With LDA, we obtain for monoclinic ordered GeS0.2Te0.8 (010) [Cm] (4.1 Å thick film) a conduction band minimum below the vacuum level of 4.16 eV. Calculations on zinc incorporated on the iridium sublattice in CrB-type IrTh (substitution level 1/12) with r²SCAN yield an a of 3.923 Å, a lattice parameter b of 11.41 Å, a lattice parameter c of 4.229 Å, an average distance from the dopant site to its 9 nearest neighbors of 3.061 Å and a lattice volume change on a per-atom basis of 0.877 %. Calculations on monoclinic ordered Al0.75Ga0.25N [Pm] with HSE03 yield a computed band gap of 4.49 eV. In experiments on Al0.75Ga0.25N (alloy, wurtzite, P63mc), the band gap is 5.25 eV (film, 300 K, deep-UV photoluminescence). Calculations on rhombohedral AuPd (11-20) [R-3m] (5.6 Å thick film) with LDA yield a mean nearest-neighbor separation of 2.700 Å, a film thickness (nucleus to nucleus) of 4.079 Å and a shortest interatomic distance of 2.684 Å. Calculations on Zr3Al [Pm-3m] with PBE yield an a of 4.381 Å, a ρ of 5.936 g/cc, a mean nearest-neighbor separation of 3.098 Å and a shortest interatomic distance of 3.098 Å. As measured, it has a = 4.372 Å (Cu3Au type) and a density of 5.971 g/cm³ (X-ray density). With mBJ, we obtain for AlGa2B3N6 [Cm] a directionally averaged hole effective mass (harmonic mean) of 0.707 m0. Calculations on a (110) film of Mo (about 9 Å thick, with W for the outermost Mo) with LDA yield a mean nearest-neighbor separation of 2.638 Å, a thickness excluding van der Waals radii of 6.462 Å and a separation between a replacement atom and the closest atom in the rest of the thin film of 2.638 Å. With MACE-MPA-0 (machine-learned potential), we obtain for monoclinic In2GaLi3O6 [C2/m] a Debye temperature derived from elastic moduli of 460.7 K. Calculations on the (100) surface plane of orthorhombic titanium orthosilicate (TiSiO4) [Cmmm] (12.6 Å thick film) with BLYP yield a conduction band minimum below the vacuum level of 5.95 eV. Calculations on fluorine incorporated on the oxygen sublattice (next to 1 Ir and 2 Ti) in orthorhombic IrTiO4 [Pmmm] (substitution level 1/16) with PBE yield an a of 3.108 Å, a lattice parameter b of 6.438 Å, a lattice parameter c of 6.565 Å, an average distance from the dopant site to its 3 nearest neighbors of 2.101 Å and a lattice volume change on a per-atom basis of 0.798 %. With PBEsol, we obtain for N substituting for O in CaCl2-type GeO2 [Pnnm] (under -1% of biaxial strain in the (100) plane, 1 in 16) a net spin magnetic moment per cell of 1 Bohr magnetons. With PBE, we obtain for cubic CoMoSi (110) [F-43m] (3.9 Å thick film) a mean nearest-neighbor separation of 2.269 Å, a film thickness (nucleus to nucleus) of 2.026 Å and a shortest interatomic distance of 2.230 Å.